Computed values

Compound	Symmetry	Case	experiment	Theory	Remark	Result
monoclinic CoNiGeSi	P21/m	(010) surface plane, t_film = 9.7 Å	-	PBEsol	-	surface energy per unit area 2.05 J/m^2
monoclinic HfSnO4	P2/c	-	-	MACE-MPA-0+D3(BJ) (machine-learned potential)	-	mean atomic volume 13.9 Å³/atom
Bi4Sb4Se7STe4	-	sheet	-	r2SCAN	doubtful	electron affinity (EA) 4.68 eV
trigonal HfSSe	P3m1	isolated sheet, 3-layer	-	LDA	-	energy of cleavage 0.27 J/m^2
monoclinic W2MoPtTe8	Pm	-	-	LDA	doubtful: it includes the strain energy of another functional's geometry	excess enthalpy over a mechanical mixture of P21/m WMoTe4 and P21/m WPtTe4 37.08 meV per atom
α-quartz germanium(IV) oxide	P3121	(0001) surface plane, t_film = 7.6 Å	-	PET-OMat-S (machine-learned potential)	-	surface energy per unit area 0.84 J/m^2
3C-carborundum	-	-	smallest direct gap = 5.8 eV (3C, X5v-X1c critical point transition, assigned with band calculation, reflectivity)	HSE06@PBE	-	calculated lowest direct band-gap energy E_dir 5.749 eV
bct elemental tin	I4/mmm	(100) surface plane, t_film = 7.9 Å	-	LDA (VWN)	doubtful	density of states within about 0.4 eV of the Fermi energy 0.708 states/eV per atom
Li2MnFeAs2O8	Pmc21	-	-	WC	not the ground state	net magnetization 0.64 Bohr magnetons per atom
orthorhombic tin(II) oxide	Pnma	isolated sheet, 3-layer	SnO (P4/nmm): electron affinity = 3.8 eV (printed film about 4 nm thick, UPS)	LDA	-	electron affinity (EA) 3.47 eV
In7As6Sb	I-4m2	neutral In vacancy (site 4 of 4), 28-atom cell	-	r2SCAN	-	calculated energy gap between occupied and unoccupied states 0.000 eV
pyrite-type ruthenium ditelluride	-	-	volume = 21.75 Å³/atom (diffraction)	PET-OMat-S (machine-learned potential)	-	mean atomic volume 22.4 Å³/atom